Q: What does DFT (r2SCAN) give for cubic Gd3Te4 in I-43d?
A: The atomic volume is 29.8 A^3/atom.

Task: estimate the DFT (r2SCAN) result for monoclinic Mg8MnIn7F40 in C2.
Answer: atomic volume 12.9 A^3/atom

Q: What does r2SCANh give for triclinic ordered BeGe0.5Si0.5Sb0.0625P1.9375 in P1?
A: The atomic volume is 17.2 A^3/atom.

Task: estimate the DFT (r2SCAN) result for TaCoOs in P63/mmc.
Answer: atomic volume 13.8 A^3/atom

Task: estimate the HSE06+D3 result for trigonal Bi4SnTe7 in P-3m1.
Answer: atomic volume 32.0 A^3/atom

Task: estimate the DFT (r2SCAN) result for rhombohedral Ca3PdCu in R3.
Answer: atomic volume 26.4 A^3/atom

Task: estimate the DFT (r2SCAN) result for tetragonal Ti3Sn2 in P4/mbm (spin-restricted).
Answer: atomic volume 19.4 A^3/atom

Task: estimate the DFT (r2SCAN) result for orthorhombic Ta4Ga2C in Pbam.
Answer: atomic volume 15.7 A^3/atom

In experiments on Gd2TeO6 (P212121), the volume is 13.61 Å³/atom (diffraction).
Q: What does DFT (r2SCAN) give for orthorhombic Gd2TeO6 in P212121?
A: The atomic volume is 13.7 A^3/atom.

Task: estimate the r2SCAN+rVV10 result for cubic La3InO6 in Ia-3.
Answer: atomic volume 16.9 A^3/atom

Q: What does r2SCAN+U give for Ca3CuNi4(SO4)8 in P-1?
A: The atomic volume is 11.9 A^3/atom.

Task: estimate the hybrid DFT (HSE06) result for LiAlSe2 in Pna21.
Answer: atomic volume 23.4 A^3/atom